Simulation summary

We ran SCAN on ordered In0.2Ga0.8Sb (Cm) and found that its calculated band gap is 0.00 eV. When SnSb2Te4 (R-3m) is calculated with LDA (VWN) (remark: doubtful: the gap is so narrow that the bands may be crossed or inverted), the calculated band gap is 0.05 eV. When monoclinic HfO2 (P2_1/c) (-1% strain applied along the [001] axis) is calculated with HSE06@PBE, the calculated band gap is 5.94 eV. Experimentally, unstrained HfO2 (monoclinic, P21/c) has a band gap of 6.0 eV (approximate). We ran PBEsol on PbSi3C2Ge2 (Amm2) (external pressure of 10 GPa) and found that its calculated band gap is 0.00 eV. When ordered VS1.5Te0.5 (P3m1) (using the Mo2S3Te cell parameters) is calculated with PBE+rVV10L, the calculated band gap is 0.00 eV. We ran optB88-vdW on matlockite-type BaFBr (P4/nmm) and found that its calculated band gap is 5.23 eV. In the lab, BaFBr (P4/nmm) shows an optical gap of 7.6 eV (excitation spectrum threshold). We ran PBEsol on spinel ZnCo2S4 ((110) biaxial strain, ε = +2.4%) and found that its calculated band gap is 0.36 eV. We ran PBEsol on Si3Ge2Sn (Imm2) ((001) biaxial strain, ε = +1%) (remark: doubtful: the gap is so narrow that the bands may be crossed or inverted) and found that its calculated band gap is 0.09 eV. When WPBr (P-6m2) (using the WPI cell parameters) is calculated with LDA, the calculated band gap is 0.00 eV. We ran LDA on TiPbS2Se2 (P3m1) ((0001) biaxial strain, ε = +1.5%) and found that its calculated band gap is 0.00 eV. We ran HSEsol on a free-standing 2D crystal of InSbSeTe2 and found that its calculated band gap is 1.10 eV. When SrPbRu2O6 (I-42m) (-0.5% biaxial strain in the (110) plane) is calculated with PBEsol, the calculated band gap is 0.00 eV. We ran BLYP on W3Si (P4_2/nbc) and found that its calculated band gap is 0.00 eV. Measurements on W3Si (A15, Pm-3n) find a band gap of 0 eV (a metal, no gap). When LuScTa2O8 (P2) is calculated with r2SCAN, the calculated band gap is 4.69 eV. When ordered Hf0.75Zr0.25N (Imm2) is calculated with TPSS, the calculated band gap is 0.00 eV. We ran GW (G0W0 from PBE) on Y2InGaO6 (P-6m2) and found that its calculated band gap is 3.82 eV. When Mg2ZnCl6 (C2/m) ((100) biaxial strain, ε = +1%) is calculated with r2SCAN+rVV10, the calculated band gap is 5.29 eV. When α-GaN (+1.5% strain applied along the [11-20] axis) is calculated with HSE06@PBE, the calculated band gap is 3.11 eV. Experiment gives unstrained GaN (P63mc) a band gap of 3.39 eV (bulk). When Al3NP2 (P3m1) is calculated with PBE0, the calculated band gap is 1.63 eV. When K2PdCl4 (P4/mmm) is calculated with r2SCAN+rVV10, the calculated band gap is 1.64 eV. When it is measured, the optical gap is 1.83 eV (single crystal, 8 K, optical absorption). We ran GW (G0W0 from PBEsol) on TiSi3Ge4 (P-43m) and found that its calculated band gap is 0.53 eV. We ran PBE0@PBE on a free-standing 2D crystal of BiSbTe3 and found that its calculated band gap is 1.74 eV. We ran LDA on BaMnGe (P4/nmm) ((001) biaxial strain, ε = -2.4%) and found that its calculated band gap is 0.00 eV. We ran HSEsol on Mg3CdO4 (Pm-3m) (on the lattice of Mg3ZnO4) and found that its calculated band gap is 2.96 eV. When TiRuAs (P-62m) (external pressure of 2 GPa) is calculated with LAK, the calculated band gap is 0.00 eV. When Cd5SeTe4 (I4/mmm) (at 1 GPa) is calculated with revTPSS, the calculated band gap is 0.00 eV. In experiments on Cd5SeTe4 (alloy, F-43m) at ambient pressure, the band gap is 1.43 eV (photoluminescence). We ran PBEsol on Hg3Sb (Pmm2) (using the Ag3Sb cell parameters) and found that its calculated band gap is 0.00 eV. When MgZnO2 (P-4m2) is calculated with r2SCAN, the calculated band gap is 2.52 eV. Experimentally, Mg0.5Zn0.5O (alloy) has a band gap of 4.5 eV (film). We ran PBEsol on ordered Mg0.75Zn0.25O (C2/c) and found that its calculated band gap is 3.21 eV. When Ni3Sn (R-3m) is calculated with r2SCAN, the calculated band gap is 0.00 eV. Experiment gives Ni3Sn (P63/mmc) a band gap of 0 eV (a metal, no gap). We ran HSE06@PBE on CsRbSiBrI5 (Imm2) ((001) biaxial strain, ε = +1.6%) and found that its calculated band gap is 1.18 eV. We ran HSE06@PBE on ordered WS1.25Te0.75 (Pm) (external pressure of 2 GPa) (remark: doubtful: the step to a band edge, which was taken from another method's bands, may not hold here) and found that its calculated band gap is 0.76 eV.